When N substituting for O (site 3 of 8) in LiCuPO4 (P-1) (1 in 16) is calculated with PBEsol+U, the net spin magnetization integrated over the cell is 5 μB and the maximum local spin moment is 0.959 μB.

When an isolated sheet of KYF₂I₂ (R3m) (1 layer) is calculated with r2SCAN (remark: doubtful: it includes the strain energy of another functional's geometry), the enthalpy of formation is -2.55 eV atom⁻¹.

We ran PBEsol on the (101) surface of PdPb2 (I4/mcm) (6.7 Å film) and found that its average distance from each atom to its closest neighbor is 2.794 Å, its separation of the film's two opposite outermost atomic planes is 4.955 Å and its min. internuclear distance is 2.747 Å.

We ran LDA on the (110) facet of LaNi₂SiGe (I4mm) (4.1 Å film) and found that its electronic density of states near the Fermi level (within about 0.2 eV) is 0.764 states/eV per atom.

When an isolated sheet of Ge₂CrWTe₆ is calculated with revPBE (remark: doubtful: it includes the strain energy of another functional's geometry), the mixing enthalpy ΔH_mix with respect to GeCrTe₃ and GeWTe₃ in the same 2D structure is -12.66 meV atom⁻¹.

When P substituting for S (site 2 of 7) in W2Mo2S7Se (P3m1) (1 in 28) is calculated with PBE+D3(BJ), the substitutional energy is 1.80 eV.

When vanadium incorporated on the Zr sublattice in BaSrZrTiO₆ (P4₂/m) (1 in 4) is calculated with r2SCAN, the substitutional energy is 3.08 eV.

We ran PBE on the (110) facet of HfZrN₂ (hafnium zirconium nitride) (P4/mmm) (6.8 Å film) and found that its electron work function is 2.12 eV.

When neutral Se_Mo in WMoSeTe₃ (P3m1) (24-atom cell, from the pure elements) is calculated with SevenNet-0 (machine-learned potential) (remark: doubtful: it includes the strain energy of another functional's geometry), the formation energy E_f is 3.02 eV.

We ran PBEsol on the (0001) surface of LuOF (R-3m) (18.6 Å film) and found that its electron affinity is 2.05 eV.

When the (11-20) facet of CuGa₂SiN₄ (P-6m2) (6.4 Å film) is calculated with PBEsol, the γ_surf is 1.80 J/m^2.

When the Mo-Ni compound MoNi₄ (I4/m) is calculated with MACE-MPA-0 (machine-learned potential), the enthalpy of formation is -0.08 eV atom⁻¹.

We ran LDA on Bi2Te3 (C2/m) and found that its atomic volume is 33.6 Å³ per atom. Experimentally, Bi2Te3 (R-3m) has a volume of 33.87 Å³/atom (diffraction).

We ran r2SCAN on the (010) surface of MgZn3O4 (Cm) (4.9 Å film) and found that its ionization potential is 5.99 eV.

When Si_N in AgNO₂ (silver nitrite) (Imm2) (1 in 8) is calculated with PET-OMat-S+D3(BJ) (machine-learned potential) (remark: doubtful: it relaxed to a cell whose proportions differ from the given one's by over 8%), the substitutional energy is -2.91 eV.

We ran PBE on the (0001) surface of La3Sc (P63/mmc) (11.3 Å film) (remark: doubtful: it includes the strain energy of another functional's geometry) and found that its γ_surf is 0.78 J/m^2.

We ran PW91 on the (10-10) facet of wurtzite indium(III) antimonide (15.9 Å film) and found that its calculated Eg (direct) is 0.449 eV. Experiment gives bulk InSb (zincblende, F-43m) a band gap of 0.17 eV (300 K).

We ran LDA on Ta_Nb in Zr₂NbMoN₄ (zirconium niobium molybdenum nitride) (Pmm2) (1 in 4) and found that its substitutional energy is 0.18 eV.

When the (001) surface of MnS2 (Pa-3) (8.2 Å film) is calculated with PBEsol (remark: doubtful), the net magnetic moment μ is 0.55 μB per atom.

We ran PBE on Ga₄Sb₃As (P-43m) (remark: doubtful: it includes the strain energy of another functional's geometry) and found that its ΔH_mix relative to GaAs (F-43m) and GaSb (F-43m) is 19.15 meV atom⁻¹.

When S_N (site 1 of 4) in α-silicon nitride (1 in 16) is calculated with PBE (remark: doubtful), the substitutional energy is 5.43 eV.

When the (100) facet of Cd₃SSe₂ (Imm2) (6.5 Å film) is calculated with PBEsol, the calculated E_gap is 1.59 eV.

We ran PBEsol on Mg₃Zn₂HgO₆ (magnesium zinc mercury oxide) (C2) and found that its atomic volume is 12.6 Å³ per atom.

When Te_S in shandite-type Ni₃Sn₂S₂ (R-3m) (1 in 8) is calculated with PBEsol, the lattice parameter a is 5.433 Å, the unit-cell edge length c is 13.28 Å and the ΔV/V (per-atom volumes) is 2.241 %.